Computed values

BaIBr (space group Pnma) / DFT-PBEsol / static relative permittivity: 9.6; vs lab value: static permittivity 9.93 (orthorhombic, capacitance measurement)
HgIn$_4$Sb$_4$S (space group R3m) / DFT-PBEsol / ΔE$_f$: -0.09 eV/atom
B$_3$PAsSb (space group P3m1) / DFT-PBEsol / ΔE$_f$: 0.07 eV/atom
AuB (space group P$\bar{3}$m1) / DFT-PBEsol (remark: without LO-TO splitting) / highest optical phonon frequency at Γ: 697 cm^-1
Cr2CSn (space group P63/mmc) / SevenNet-0 (machine-learned potential) (remark: without LO-TO splitting) / highest optical phonon frequency at Γ: 573 cm^-1
Ba$_2$PdCu (space group R3m) / MACE-MPA-0 (machine-learned potential) / ΔE$_f$: -0.33 eV/atom
BaPb$_2$N$_2$ (space group P$\bar{3}$m1), in the BaCd$_2$N$_2$ lattice / DFT-PBEsol / lowest zone-centre optic mode frequency (negative when imaginary): 94.07 cm^-1
PbMg2S2Se (space group Cmc21) / PET-MAD-S 1.6 (machine-learned potential) / isotropic shear modulus μ (Hill approximation): 10.08 GPa / Hill-averaged Young's modulus: 28.19 GPa / ν$_H$: 0.398 / polycrystalline P-wave velocity: 3.809 km s⁻¹ / polycrystalline shear wave velocity: 1.570 km s⁻¹ / θ$_D$ from the mean sound velocity: 176.4 K